NiSr2H5 [I4mm], (100) surface plane, 7.8 Å thick
functional: DFT (r2SCAN)
electronic density of states near the Fermi level (within about 0.2 eV): 0.305 states/eV per atom

AlZnZr2 [I4/mmm]
functional: DFT (PBEsol)
volume: 18.3 Å^3/atom

IrV2Te6 [C2/m]
functional: MACE-MPA-0 (machine-learned potential)
arithmetic mean of the Voigt and Reuss shear moduli: 25.47 GPa
Young's modulus E in the Hill approximation: 66.65 GPa
Hill-averaged Poisson ratio: 0.308
isotropic aggregate VP: 3.453 km/s
speed of sound (shear waves, polycrystal): 1.818 km/s
Debye temperature from elastic constants: 205.9 K

In2Mg2Ca3, film with its surfaces parallel to the (001) planes, thickness: approx. 10 Å, indexing: ordered cell
functional: vdW-DF2
electronic density of states near the Fermi level (within about 0.2 eV): 0.707 states/eV per atom

Pt3Pd3Cr2 [Fmmm]
functional: hybrid DFT (HSE06)
magnetic moment per atom: 0.76 μB/atom

Bi2Sb2S3 [R-3m]
functional: HSE06+D3(BJ)
calculated HOMO-LUMO gap: 0.000 eV

NbFeNiGa [I-4m2], (100) surface, 7.7 Å film
functional: hybrid DFT (HSE06)
electronic density of states near the Fermi level (within about 0.2 eV): 0.613 states/eV per atom

Zr5TaSi4 [P4/m], neutral Si vacancy, 30-atom cell
functional: DFT (r2SCAN)
electronic density of states near the Fermi level (within about 0.4 eV): 0.666 states/eV per atom

Ir3Se2Te4 [C2/m], (110) surface, 3.9 Å film
functional: DFT (LDA)
calculated band gap Eg: 0.00 eV

barium zincate [Pna21], (100) surface plane, 12.6 Å thick
functional: hybrid DFT (HSE06)
calculated band gap Eg: 2.96 eV

Au4Ni3La2 [Fmmm]
functional: MS-PBEl
remark: doubtful: it includes the strain energy of another functional's geometry
formation enthalpy: -0.52 eV/atom

SnGe6Si [Amm2], neutral Ge vacancy (site 3 of 4), 32-atom cell
functional: DFT (r2SCAN)
average outward relaxation of the first-neighbor shell around the defect: -0.117 angstrom
largest displacement magnitude among host-lattice atoms: 0.128 angstrom

AuV [P21/m], (010) surface plane, 5.5 Å thick
functional: PBEsol+DMFT
highest long-lived on-site d-electron moment in the paramagnetic (PM) phase: 0.621 μ_B
largest instantaneous d-electron local moment: 2.041 μ_B
m*/m_band: 1.427

CrTiP [P-62m]
functional: hybrid DFT (HSE06)
volume: 12.4 Å^3/atom
experimental value: volume = 12.96 Å³/atom (diffraction)

Ir4P5N3 [P1]
functional: CAM-B3LYP
calculated band gap Eg: 3.61 eV

FeCo2 [R3m], Al substituting for Co (16-fold site), 1 in 16
functional: mBEEF
electronic density of states near the Fermi level (within about 0.4 eV): 0.676 states/eV per atom
spin polarization around the Fermi energy: -57.81 %
net magnetic moment of the simulation cell (spin only): 47.62 μ_B
maximum local spin moment: 3.021 μ_B

Y3Te2Se [I4/mmm], (001) surface, 9.1 Å film
functional: hybrid DFT (HSE06)
electronic density of states near the Fermi level (within about 0.2 eV): 0.305 states/eV per atom

Ga3In3P4As2 [Pmm2], P_In^× center (next to 2 As and 2 P), 24-atom simulation cell
functional: HSEsol
calculated widest gap in the density of states around EF: 0.707 eV
calculated HOMO-LUMO gap: 0.707 eV

Y2MgF8 [C2/m], (001) surface plane, 4.3 Å thick
functional: HISS
calculated direct band gap: 10.51 eV

MoTaC2 [P4/mmm]
functional: hybrid DFT (HSE06)
electronic density of states near the Fermi level (within about 0.4 eV): 0.367 states/eV per atom

LaIrSn3, (100) film, about 10 Å thick (on the ordered crystal's own axes)
functional: hybrid DFT (HSE06)
work function: 4.20 eV

ZnMgTe2, film with its surfaces parallel to the (110) planes, slab thickness of about 11 Å
functional: hybrid DFT (HSE06)
calculated direct band gap: 2.988 eV

RuTa3 [P4/mmm]
functional: PBEsol+DMFT
highest long-lived on-site d-electron moment in the paramagnetic (PM) phase: 0.065 μ_B
largest instantaneous d-electron local moment: 1.506 μ_B
m*/m_band: 1.037

GaZnRh4Sc2 [P4/mmm]
functional: DFT (r2SCAN)
electronic density of states near the Fermi level (within about 0.4 eV): 0.300 states/eV per atom

TiPdGe [P-62m]
functional: DFT (r2SCAN)
cell length a: 6.595 angstrom
c-axis lattice parameter: 3.721 angstrom
experimental value: a = 6.603, c = 3.7 Å (X-ray diffraction)

MnFeVGeN [Fmmm]
functional: hybrid DFT (HSE06)
remark: doubtful: the run may have ended in a false, metastable or unconverged electronic or spin state
maximum local spin moment: 3.658 μ_B

ReCsF6 [R-3], (11-20) surface plane, 4.0 Å thick
functional: HISS
ionization energy: 8.17 eV

Ti5Ge3 [P63/mcm], Pt_Ge center, substituted fraction x = 1/12
functional: DFT (r2SCAN)
electronic density of states near the Fermi level (within about 0.4 eV): 0.731 states/eV per atom

Hf2GaC [R-3m]
functional: vdW-DF2
calculated band gap Eg: 0.00 eV

Cu3YMg3 [P63/m], (0001) surface plane, 6.5 Å thick
functional: DFT (PBEsol)
work function: 3.70 eV

Fr4SbAs5 [Cm]
functional: DFT (PBEsol)
hole eff. mass (directional harmonic avg.): 0.426 m0
E_mix (ref. Fr2Sb3 and Fr2As3, both Fmmm): 8.893 meV/atom

SnGe5C2 [Cm], B_C center (next to 4 Ge), substituted fraction x = 1/8
functional: DFT (r2SCAN)
energy of substitution: -1.28 eV